Simulation summary

In experiments on Ba7Sn(BO3)6 (R-3), the volume is 14.82 Å³/atom (293 K, diffraction). Calculations on Ba7Sn(BO3)6 (R-3) with r2SCAN yield a cell volume per atom of 14.9 Å3/atom.

Calculations on VCu3Te2Se2 (#35) with r2SCAN yield a cell volume per atom of 23.7 Å3/atom.

Calculations on the (301) surface of NiCu8 (I4/mmm) (no spin) with r2SCAN yield a γ_surf of 1.67 J m-2.

Calculations on substitutional Ga on the Hf site in hafnium carbodiimide (#60) with r²SCAN, against HSE06's band edges yield a defect acceptor level above the valence band edge of 0.88 eV, a depth of the deepest CTL from the closest band edge of 0.88 eV, a defect luminescence band maximum of 2.17 eV and a classical capture barrier height in the configuration coordinate diagram of 1.44 eV.

Calculations on the (0001) surface of Ir3Al4 (R-3m) with r2SCAN yield a γ_surf of 1.70 J m-2.

With r²SCAN+rVV10, we obtain for the (001) surface of BiScCa (#139) a γ_surf of 0.55 J m-2.

Calculations on MgZn3O4 (I-42m) with r²SCAN+rVV10 yield a cell volume per atom of 11.7 Å3/atom.

Calculations on the (211) surface of lanthanum monogermanide (#62) with r2SCAN (remark: perhaps lowered by a distortion) yield a γ_surf of 0.85 J m-2.